| Compound | Space group | Case | Theory | Remark | Result | observed |
|---|---|---|---|---|---|---|
| Ca3AuN | Pm-3m | - | SevenNet-l3i5 (machine-learned potential) | - | bulk modulus K 53 GPa | - |
| LiZnN | F-43m | +0.8% biaxial strain in the (110) plane | CHGNet 0.3.0 (machine-learned potential) | - | atomic volume 10.0 Å^3/atom | unstrained LiZnN (F-43m): volume = 9.67 Å³/atom (diffraction) |
| MoNaO3 | Pm-3m | - | LDA | - | bulk modulus K 224 GPa | - |
| Si5Sn3 | P3m1 | - | PBEsol | - | atomic volume 25.0 Å^3/atom | - |
| SnSi3CGe3 | Cm | - | PBE | - | formation energy 0.18 eV/atom | - |
| Mg2O3Zn | Immm | +4.5% biaxial strain parallel to (001) | PBEsol | doubtful | directionally averaged hole effective mass (harmonic mean) 1.843 m_0 | - |
| indium monotelluride | - | two-dimensional crystal, in the unit cell of InSe | PBEsol | - | electron affinity (EA) 3.68 eV | - |
| Co3HgMn4O12 | Im-3 | - | PBE+U | - | magnetic moment 1.05 μ_B/atom | - |
| HfO2 | P42/nmc | - | HSE06@PBE | - | calculated lowest direct band-gap energy E_dir 6.550 eV | HfO2 (monoclinic, P21/c): smallest direct gap = 5.61 eV (powder, 300 K, diffuse reflectance) |
| MoO6W | Amm2 | - | PBE | - | atomic volume 14.5 Å^3/atom | - |
| CHf4N4Zr | R3m | - | PBE | - | unit-cell parameter a 3.236 Å; c-axis lattice parameter 39.54 Å; mass density 12.13 g/cm³; mean nearest-neighbour (NN) spacing 2.266 Å; minimum first-shell distance around Zr 2.304 Å; distance from zirconium to the furthest atom in its first coordination sphere 2.357 Å | - |
| AsClHg2 | R3m | - | LDA | doubtful | average band velocity magnitude at EF 3.364 10⁵ m/s | - |
| nickel | Fm-3m | - | PBE | - | second-order elastic constant C12 157.1 GPa; second-order elastic constant C44 128.1 GPa; maximum site-projected spin moment 0.665 μ_B | C12 = 154.9 GPa (fcc, 298 K), C44 = 124.7 GPa (single crystal, 293 K, adiabatic), ordered moment = 0.62 μB (for Ni, neutron scattering) |
| MgAg3 | Pm-3m | on the lattice of MgPd3 | SCAN | - | D(E) averaged from about 0.2 eV below to about 0.2 eV above EF 0.247 states/eV per atom; average band velocity magnitude at EF 12.79 10⁵ m/s | - |
| Al3Ga3K2 | R3m | in the unit cell of K2In3Ga3 | r2SCAN | - | calculated band-gap energy 0.00 eV | - |
| BGa4InN6 | Cm | - | revPBE | - | directionally averaged hole effective mass (harmonic mean) 0.498 m_0 | - |